First-principles data

formula  space group  experiment  method  average volume per atom [Å³ per atom]
Sr2ZrSnO6  I4/m  -  DFT (PBE)  14
hexagonal Na-Li compound NaLi5  P-62m  -  DFT (PBEsol)  23
orthorhombic tantalum niobium oxide TaNbO5  Pmc21  -  DFT (PBEsol)  17
orthorhombic SnHfZrSr3O9  Amm2  -  MACE-MPA-0 (machine-learned potential)  14
CuAu-ordered Ga2AsP  P-4m2  -  MACE-MPA-0 (machine-learned potential)  22
rhombohedral tin cadmium telluride SnCdTe2  R-3m  -  DFT (PBEsol)  29
monoclinic MnC2O6  P21/c  MnC2O6 (C2/c): volume 14.68 Å³/atom (diffraction)  PET-OMat-S+D3(BJ) (machine-learned potential)  14
orthorhombic ordered Zr0.5Ti0.5Si  Pmc21  -  PET-MAD-S 1.6 (machine-learned potential)  16